First-principles data

formula & symmetry & system & method & remark & result & expt. \\
\hline
Sb & Pm-3m & - & DFT (PBEsol) & - & electronic density of states near the Fermi level (within about 0.4 eV) 0.562 states/eV per atom & - \\
W₂MoReS₈ & P6̄m2, hexagonal & - & r2SCAN meta-GGA & - & electronic density of states near the Fermi level (within about 0.4 eV) 0.241 states/eV per atom & - \\
RhCu & Pmma, orthorhombic & - & r2SCAN meta-GGA & - & electronic density of states near the Fermi level (within about 0.4 eV) 0.969 states/eV per atom; spin polarization near the Fermi level -36.61 %; maximum local spin moment 0.851 μB & - \\
NaVO₂ & C2/m, monoclinic & +2.4% biaxial strain in the (100) plane & WC & - & electronic density of states near the Fermi level (within about 0.4 eV) 0.590 states/eV per atom; maximum local spin moment 1.229 μB & unstrained NaVO2 (C2/m): ordered moment = 0.98 μB (powder, for V) \\
Hf₅CuSn₃ & P6₃/mcm, hexagonal & +2% biaxial strain in the (0001) plane, other dimensions held & DFT (PBEsol) & - & electronic density of states near the Fermi level (within about 0.4 eV) 0.729 states/eV per atom; elastic strain energy 15.55 meV per atom; mean in-plane stress (negative in compression) 5.877 GPa & - \\
ZrTa₃Si₈ & Cm, monoclinic & - & r2SCAN meta-GGA & - & electronic density of states near the Fermi level (within about 0.4 eV) 0.391 states/eV per atom & - \\
TaNb₃S₈ & P2/m, monoclinic & +2% biaxial strain in the (001) plane & GFN1-xTB (tight binding) & - & electronic density of states near the Fermi level (within about 0.4 eV) 0.957 states/eV per atom & - \\
Mg₂GeO₂Te₂ & Cm, monoclinic & - & r2SCAN meta-GGA & - & electronic density of states near the Fermi level (within about 0.4 eV) 0.089 states/eV per atom & - \\
LiCuTi₄S₈ & F4̄3m, cubic & - & DFT (PBEsol) & doubtful & electronic density of states near the Fermi level (within about 0.4 eV) 0.465 states/eV per atom & - \\
TaZrN₂ & P6̄, hexagonal & - & TPSS & - & electronic density of states near the Fermi level (within about 0.4 eV) 0.355 states/eV per atom & - \\
α-molybdenum digermanide & - & - & RPBE & - & electronic density of states near the Fermi level (within about 0.4 eV) 0.157 states/eV per atom & - \\
Pd₄Ni₄Ge₃Si₅ & Pm, monoclinic & - & r2SCAN meta-GGA & - & electronic density of states near the Fermi level (within about 0.4 eV) 0.273 states/eV per atom & - \\
GeFe2O4 & Fd-3m & +2.4% biaxial strain in the (110) plane, other dimensions held & r2SCAN meta-GGA & - & electronic density of states near the Fermi level (within about 0.4 eV) 0.333 states/eV per atom; spin polarization near the Fermi level -97.02 %; maximum local spin moment 3.647 μB & GeFe2O4 (Fd-3m): ordered moment = 4.05 μB (for Fe, the largest amplitude of a modulated moment, at 1.8 K, by neutron diffraction, on a powder) \\
Hg-1223 (HgBa₂Ca₂Cu₃O₈) & - & +1.5% biaxial strain in the (100) plane, other dimensions held & DFT (PBEsol) & - & electronic density of states near the Fermi level (within about 0.4 eV) 0.148 states/eV per atom; elastic strain energy 3.706 meV per atom; mean in-plane stress (negative in compression) 2.903 GPa & - \\
Bi₄GaAlSb₆ & Pm, monoclinic & - & revTPSS & - & electronic density of states near the Fermi level (within about 0.4 eV) 0.310 states/eV per atom & - \\
Co₂Ni₃Si₁₀ & Immm, orthorhombic & +0.75% shear strain between [100] and [001] & DFT (PBE) & - & electronic density of states near the Fermi level (within about 0.4 eV) 0.185 states/eV per atom; elastic strain energy 0.106 meV per atom; τ 0.347 GPa & - \\
Zr2AlN3 & C2/m & on the lattice of Zr2VN3 & DFT (PBEsol) & - & electronic density of states near the Fermi level (within about 0.4 eV) 0.180 states/eV per atom & - \\
Nb₄C₃Ge & P6₃/mmc, hexagonal & - & DFT (PBE) & - & electronic density of states near the Fermi level (within about 0.4 eV) 0.410 states/eV per atom & - \\
Nb₄S₅Se₃ & P3m1, trigonal & - & DFT-LDA & doubtful & electronic density of states near the Fermi level (within about 0.4 eV) 0.703 states/eV per atom & - \\
Mo₃Ru₃Al₅ & Cm, monoclinic & - & DFT (PBE) & - & electronic density of states near the Fermi level (within about 0.4 eV) 0.733 states/eV per atom & - \\
Ti₁₂In₂TlSn & P6̄m2, hexagonal & - & DFT (PBE) & - & electronic density of states near the Fermi level (within about 0.4 eV) 1.181 states/eV per atom & - \\
Nb₃ZrO₈ & Cmmm, orthorhombic & +2.4% biaxial strain in the (010) plane & r2SCAN meta-GGA & doubtful: the average over energy may be far from the value at the Fermi level itself, and can even change the other way & electronic density of states near the Fermi level (within about 0.4 eV) 0.831 states/eV per atom & - \\
Ti2NbVO8 & Cmm2 & +2.4% uniaxial strain along [010] & DFT (PBE) & doubtful: the average over energy may be far from the value at the Fermi level itself, and can even change the other way & electronic density of states near the Fermi level (within about 0.4 eV) 0.360 states/eV per atom; spin polarization near the Fermi level 83.40 % & - \\
Hf₅CrN₆ & P4/mmm, tetragonal & - & DFT (PBE) & - & electronic density of states near the Fermi level (within about 0.4 eV) 0.313 states/eV per atom; spin polarization near the Fermi level 5.99 %; maximum local spin moment 3.036 μB & - \\
W8CoNiSi2 & P422 & -4.5% biaxial strain in the (001) plane, other dimensions held & DFT (PBEsol) & - & electronic density of states near the Fermi level (within about 0.4 eV) 0.515 states/eV per atom; elastic strain energy 150.9 meV per atom; mean in-plane stress (negative in compression) -42.25 GPa & - \\
Pt₈GeSi₇ & Cm, monoclinic & - & r2SCAN meta-GGA & - & electronic density of states near the Fermi level (within about 0.4 eV) 0.230 states/eV per atom & - \\
NiSb3 & Im-3 & - & r2SCAN meta-GGA & - & electronic density of states near the Fermi level (within about 0.4 eV) 0.505 states/eV per atom & - \\
HfZr3Ti2N6 & Amm2 & +3% biaxial strain in the (001) plane & DFT (PBE) & - & electronic density of states near the Fermi level (within about 0.4 eV) 0.408 states/eV per atom; elastic strain energy 33.75 meV per atom; mean in-plane stress (negative in compression) 15.02 GPa & - \\
W₂GeSi₃ & Imma, orthorhombic & at 1.5 GPa & DFT (PBE) & - & electronic density of states near the Fermi level (within about 0.4 eV) 0.170 states/eV per atom & - \\
NbWMo2S8 & P3m1 & +1.5% biaxial strain in the (0001) plane & DFT-LDA & doubtful: the average over energy may be far from the value at the Fermi level itself, and can even change the other way & electronic density of states near the Fermi level (within about 0.4 eV) 0.191 states/eV per atom & - \\
NbMo & Cmmm, orthorhombic & - & rev-vdW-DF2 & - & electronic density of states near the Fermi level (within about 0.4 eV) 0.656 states/eV per atom & - \\
Mg3Cu2O4Cl2 & I4/mmm & at 6 GPa & r2SCAN meta-GGA & - & electronic density of states near the Fermi level (within about 0.4 eV) 0.140 states/eV per atom & - \\